DFT results

compound & space group & system & functional & remark & calculated min. direct gap [eV] & expt. \\
\hline
Rb$_{2}$PdH$_{4}$(100) surface & I4/mmm, no. 139 & 9.0 Å slab & r2SCAN+rVV10 & - & 2.984 & - \\
FrAuSe & Cmcm, no. 63 & - & sX-LDA & - & 2.176 & - \\
BaCaGe & Pnma & (100) surface, 17.0 Å film & hybrid DFT (HSE06) & doubtful: the gap is so narrow that the bands may be crossed or inverted & 0.185 & - \\
Ba2PN3 & Cmcm & (110) surface, 5.5 Å film & hybrid DFT (HSE06) & - & 1.642 & - \\
SnGe$_{3}$(100) surface & P2/m, no. 10 & H-terminated 6.8 Å slab & DFT-PBEsol & doubtful: the gap is so narrow that the bands may be crossed or inverted & 0.117 & - \\
ScOCl & Pmmn, no. 59 & 2D slab, 3-layer stack & HSE06+D3 & - & 6.045 & - \\
H$_{3}$CdSI$_{3}$ & P1, no. 1 & 2D slab, 2-layer stack & rVV10 & - & 1.883 & - \\
WMoS2Te2 & Pm & - & optB86b-vdW & - & 1.030 & - \\
Sc2Ag2SnS6 & C2/m & (010) surface, 11.2 Å film & HSEsol & - & 1.931 & - \\
Sr$_{2}$ScO$_{3}$Cl(100) surface & P4/nmm, no. 129 & 10.2 Å slab & hybrid DFT (HSE06) & - & 4.232 & - \\
Mg$_{2}$CdZnSe$_{4}$(010) surface & Cm, no. 8 & 4.2 Å slab & DFT (LDA) & - & 2.849 & - \\
(111) cubic rubidium hexaiodopalladate surface & - & film thickness 19.1 Å & hybrid DFT (HSE06) & - & 0.773 & - \\
InGa4PAs4 & Imm2 & - & hybrid DFT (HSE06) & - & 1.289 & - \\
BaMgO$_{2}$(001) surface & Pnma, no. 62 & 6.0 Å slab & DFT-PBEsol & - & 2.892 & - \\
RbLiZnO$_{2}$(100) surface & I$\bar{4}$m2, no. 119 & 7.0 Å slab & DFT (r2SCAN) & - & 2.384 & - \\
SrBiO2Cl & P21/m & (010) surface, 8.4 Å film & DFT (LDA) & - & 3.260 & bulk SrBiO2Cl (Cmcm): band gap = 3.5 eV (powder) \\
Cs$_{4}$ZnAs$_{2}$(11$\bar{2}$0) surface & R$\bar{3}$m, no. 166 & 9.2 Å slab & HISS+SOC & - & 0.946 & - \\
Cd$_{4}$ZnSe$_{2}$Te$_{3}$(11$\bar{2}$0) surface & R3m, no. 160 & 8.8 Å slab & AM05 & - & 1.586 & - \\
Ga$_{2}$BAs$_{2}$Sb(100) surface & Imm2, no. 44 & 5.8 Å slab & DFT (LDA) & - & 0.421 & - \\
Ag$_{3}$Br$_{2}$Cl$_{2}$(100) surface & P$\bar{1}$, no. 2 & 7.8 Å slab & r2SCAN+SOC & - & 0.367 & - \\
GaSF & P3m1, no. 156 & - & DFT (r2SCAN) & - & 3.894 & - \\
PtGeTe & P213 & (001) surface, 9.4 Å film & hybrid DFT (HSE06) & - & 0.447 & - \\
Zn$_{3}$STe$_{2}$ & Imm2, no. 44 & - & hybrid DFT (HSE06) & - & 1.977 & - \\
Li$_{2}$PbO$_{3}$ & - & film, in (010) orientation,, roughly 14 Å in thickness, outermost Pb sites occupied by Zr & hybrid DFT (HSE06) & - & 1.921 & - \\
LaAgOSe(100) surface & P4/nmm, no. 129 & 6.1 Å slab & DFT (LDA) & - & 0.615 & - \\
BeHg$_{5}$Te$_{6}$(010) surface & Cm, no. 8 & 13.5 Å slab & HSEsol & - & 1.162 & - \\
YScAu$_{2}$Ge$_{2}$(11$\bar{2}$0) surface & P3m1, no. 156 & 4.4 Å slab & hybrid DFT (HSE06) & doubtful & 0.646 & - \\
La$_{3}$NOS$_{2}$(110) surface & C2/m, no. 12 & 7.8 Å slab & hybrid DFT (HSE06) & - & 2.906 & - \\
Al$_{2}$B$_{2}$P$_{3}$Sb(11$\bar{2}$0) surface & R3m, no. 160 & 9.1 Å slab & hybrid DFT (HSE06) & - & 1.306 & - \\
RaBiO2I & Cmcm & - & HISS & - & 4.542 & - \\
4H-PbI$_{2}$ & P6$_{3}$mc, no. 186 & 2D slab, 3-layer stack & HSE06@PBE & - & 3.013 & PbI2 (P63mc): optical gap = 2.58 eV (nanostructure, 3 layers, 3 nm, 4 K, exciton photoluminescence peak wavelength) \\
LaRhGeO(100) surface & P4/nmm, no. 129 & 4.1 Å slab & DFT-PBEsol & doubtful: the gap is so narrow that the bands may be crossed or inverted & 0.307 & - \\